Computed values

compound	space group	system	functional	result	experiment
copper oxide Cu2O	Pn-3m, No. 224	oxygen-site nitrogen (N_O), dopant: N, 12.5%	r2SCAN meta-GGA	calculated widest gap in the density of states around E_F 0.689 eV; calculated ε(lowest unoccupied) − ε(highest occupied) 0.000 eV	undoped Cu2O (cuprite, Pn-3m): band gap 2.1 eV
YTaO4	P21	neutral Ta-on-Y antisite, 24-atom cell	RPBE	calculated widest gap in the density of states around E_F 3.391 eV; calculated ε(lowest unoccupied) − ε(highest occupied) 0.061 eV	undoped YTaO4 (phase not stated): optical gap 5.1 eV (absorbance spectrum)
cesium iodide CsI3	Pnma, No. 62	iodine-site selenium (Se_I) (4-fold site), 1-in-24 replacement	HSE06@PBE	calculated widest gap in the density of states around E_F 1.293 eV; calculated ε(lowest unoccupied) − ε(highest occupied) 0.882 eV; cell spin magnetic moment 1 Bohr magnetons; maximum spin magnetic moment on a single atom 0.147 Bohr magnetons	undoped CsI3 (Pnma): band gap 1.79 eV (single crystal)
beta-InSe	-	-	HSEsol	calculated widest gap in the density of states around E_F 1.001 eV; calculated ε(lowest unoccupied) − ε(highest occupied) 1.001 eV	band gap 1.27 eV (300 K, optical absorption)
defect chalcopyrite HgGa2Se4	-	gallium-site cadmium (Cd_Ga) (site 2 of 2), 1-in-10 replacement	PBE+D3(BJ)	calculated widest gap in the density of states around E_F 0.932 eV; calculated ε(lowest unoccupied) − ε(highest occupied) 0.000 eV	undoped HgGa2Se4 (defect chalcopyrite, I-4): band gap 1.95 eV (298 K)
SnSiC2	P3m1	neutral C interstitial, 36-atom cell	PBE0@PBE	calculated widest gap in the density of states around E_F 1.885 eV; calculated ε(lowest unoccupied) − ε(highest occupied) 1.885 eV; cell spin magnetic moment 2 Bohr magnetons; maximum spin magnetic moment on a single atom 0.231 Bohr magnetons	-
MgCdS2	P3m1	neutral S vacancy (next to 1 Cd and 3 Mg), 36-atom cell	HSE06@PBE	calculated widest gap in the density of states around E_F 3.188 eV; calculated ε(lowest unoccupied) − ε(highest occupied) 3.188 eV	-
GeSi2O6	C2, No. 5	-	HSE06 hybrid DFT	calculated widest gap in the density of states around E_F 6.467 eV; calculated ε(lowest unoccupied) − ε(highest occupied) 6.467 eV	-
Ga4SeS3	P3m1, No. 156	neutral selenium vacancy (V_Se), -2.4% biaxial strain in the (0001) plane, 32-atom supercell	SCAN	calculated widest gap in the density of states around E_F 0.779 eV; calculated ε(lowest unoccupied) − ε(highest occupied) 0.779 eV	-
scandium aluminum nitride ScAlN2	C2/m, No. 12	-	DFT-LDA	calculated widest gap in the density of states around E_F 0.615 eV; calculated ε(lowest unoccupied) − ε(highest occupied) 0.615 eV	-
hafnium zirconium titanium oxide Hf2ZrTiO8	I-42m, No. 121	-	HSEsol	calculated widest gap in the density of states around E_F 4.962 eV; calculated ε(lowest unoccupied) − ε(highest occupied) 4.962 eV	-
HfZrS2Se2	Pm, No. 6	neutral hydrogen in an interstitial position (H_i), 24-atom host supercell	PBE+D3(BJ)	calculated widest gap in the density of states around E_F 0.416 eV; calculated ε(lowest unoccupied) − ε(highest occupied) 0.000 eV	-